Simulation summary

rhombohedral YAlCO (R-3m) | r2SCANh | computed widest gap in the density of states around E_F: 1.364 eV | computed highest occupied to lowest unoccupied eigenvalue gap: 1.364 eV
orthorhombic Na2MnBr2Cl2 (Pmm2) | DFT-PBEsol | computed energy gap: 1.8 eV
rhombohedral BaPbF6 (barium lead fluoride) (R-3m), O atom occupying a F lattice site (O(F)), doped with 2.08% oxygen | DFT-HSE06 | computed widest gap in the density of states around E_F: 4.130 eV | computed highest occupied to lowest unoccupied eigenvalue gap: 4.130 eV | total spin magnetic moment of the cell: 1 Bohr magnetons | highest spin moment of any atom: 0.914 Bohr magnetons
(10-10)-oriented hexagonal La-Y-In compound LaY2In6 surface (P6/mmm), slab thickness = 14.7 Å | DFT (LDA) (remark: doubtful: it includes the strain energy of another functional's geometry) | surface energy: 0.9 J/m2
CuBi (Pmma), sheet, 2 layers | DFT (LDA) | cleavage energy: 0.3 J/m2
tetragonal Ba2As (barium arsenide) (I4/mmm), (100) slab, slab thickness = 7.4 Å | HSEsol | computed energy gap: 0.0 eV
monoclinic GdNbO4 (gadolinium niobium oxide) (P2/c) | DFT-PBEsol | highest spin moment of any atom: 6.872 Bohr magnetons
(11-20)-oriented trigonal Ba-Sr-Ca compound BaSr2Ca4 surface (P3m1), slab thickness = 6.0 Å | DFT-PBEsol | workfunction: 2.7 eV
orthorhombic Ta-W-Mo compound TaW2Mo (Imm2) | MACE-MPA-0 (machine-learned potential) | formation enthalpy: -0.1 eV per atom
(110)-oriented tetragonal Sc-Ag-Zn compound Sc5Ag4Zn surface (P4/mmm), slab thickness = 4.8 Å | DFT-PBEsol | workfunction: 3.7 eV
triclinic CuV2O6 (copper vanadium oxide) (P-1) | DFT-HSE06 | highest spin moment of any atom: 0.733 Bohr magnetons [experiment: ordered moment = 0.72 μB (triclinic, for Cu, 0 K, powder neutron diffraction with NMR extrapolation)]
monoclinic In4Se3S (Pm), neutral vacant Se site (Va(Se)) (site 1 of 3), 32-atom supercell, referenced to the pure elements | HSE06+D3(BJ) (remark: doubtful: it includes the strain energy of another functional's geometry) | energy of formation: 2.7 eV